compound; symmetry; system; theory; result; experimental value
Al2Nb3Sc2Si2(101) surface; Pnma; -; r²SCAN; adsorption energy of the undissociated CH4 molecule with the r²SCAN meta-GGA -0.29 eV; -
La4C9; I-43d; -; r²SCAN; magnetization M 0.0 μB per atom; -
Pt3RhBa4Si3Sb; R3; -; r²SCAN; "modulus of rigidity (G) 26 GPa; Young modulus 70 GPa"; -
CuSr2TeF3(103) surface; P4/nmm; -; r²SCAN; surface energy γ 0.4 J m⁻²; -
KLa2Sb3O11; Pn-3; -; r²SCAN; formation energy from the elements -2.3 eV atom⁻¹; -
C15 Co2Hf; Fd-3m; interstitial H atom (H_i); r²SCAN; "binding energy E_b of one inserted H atom -0.28 eV; relaxation volume of one H interstitial 3.2 Å^3; ΔM_tot of the cell on adding one H atom 0.49 μ_B; total moment difference M_tot(host) − M_tot(host + one H atom) -0.49 μ_B"; -
Pd3NiSi4(012) surface; P2_1/m; non-spin-polarized; r²SCAN; workfunction 4.8 eV; -
HfMgAc2Se6; P2_1/c; -; HSE; calculated direct gap E_g^dir 2.53 eV; -
Ga2CuLiS4; I-42m; -; r²SCAN; magnetization M 0.0 μB per atom; -
Nb4O11; C2; -; r²SCAN; cell volume per atom 12 Å^3/atom; -
KBiS2 (potassium bismuth sulfide); R-3m; -; HSE; calculated band gap E_g 2.1 eV; band gap 1.55 eV (powder, diffuse reflectance)
Cs2In2SiSe6; I4/mcm; -; the study of doping limits (r²SCAN+rVV10, against HSE06's band edges); "lowest Fermi level attainable by p-type doping, referenced to the VBM 0.91 eV; upper limit of the Fermi level under n-type doping, measured down from the CBM 0.95 eV; larger of the n-type and p-type doping limits 0.95 eV"; -